DFT results

Crystal & Symmetry & Case & observed & Functional & Calculated bandgap [eV] \\
\hline
AlAs2B3P2 & R3m, rhombohedral & - & - & PBE+D3(BJ) & 0.30 \\
WPb2 & P6222 & (0001) surface, 10.2 Å film & - & DFT-LDA & 0.00 \\
AsIn3P2 & P3m1, trigonal & - & - & HSE06@PBE & 0.89 \\
PtS4Sn & P2/m, monoclinic & - & - & HSE06@PBE & 1.33 \\
chalcopyrite copper aluminium diselenide & - & (110)-oriented surface, 10.0 Å slab & bulk CuAlSe2 (I-42d): band gap = 2.5 eV (optical absorption and thermoreflectance) & r²SCAN0 & 3.06 \\
Se6Ti2Zr & - & atomically thin sheet & - & RPBE & 0.00 \\
Cs3KNa4Se4 & P-43m, cubic & - & - & HSE & 2.36 \\
NNbTa & P3m1, trigonal & - & - & r²SCAN & 0.00 \\